Calculated properties

## CdBi4O8 (P-1, no. 2), (10-1) slab
DFT (r2SCAN) results
ionization potential: 4.47 eV

## TlRuSc2 (P4/mmm, no. 123)
DFT (r2SCAN) results
modulus of elasticity in shear: 50 GPa
Young modulus: 127 GPa

## CoCrAs (P-62m, no. 189), (11-21) slab
DFT (r2SCAN) results
remark: on the CoAs side of (11−21), next to Co and Cr
r2SCAN dissociative adsorption energy of H2O (adjacent fragments): -2.12 eV

## defect chalcopyrite zinc indium selenide
r2SCAN+rVV10 results
net magnetization: 0.00 μB per atom

## potassium zinc orthophosphate (KZnPO4) (P21, no. 4)
a hybrid's calculation of manganese's light (HSE06 ΔSCF on r2SCAN+U's structure, scaled to measurement) results
Mn²⁺ photoluminescence (PL) energy: 2.395 eV

## Al3Fe5B2 (P4/mbm, no. 127), (110) slab
DFT (r2SCAN) results
remark: on the Fe2Al side of (110), next to Fe
energy barrier for N2 dissociation from the molecularly adsorbed state (r²SCAN): 1.55 eV
r²SCAN barrier height Eb for dissociative chemisorption of gaseous N2: 0.76 eV
r2SCAN dissociative adsorption energy of N2 (adjacent fragments): 0.37 eV
transition-state energy ETS for dissociative adsorption of N2 (r²SCAN): 0.764 eV

## WLuO4 (P2/c, no. 13)
hybrid DFT (HSE06) results
calculated direct band gap: 1.77 eV
calculated band gap with SOC: 1.58 eV

## Pb5Zr4TiO15 (Cm)
DFT (r2SCAN) results
atomic volume: 14.4 A^3/atom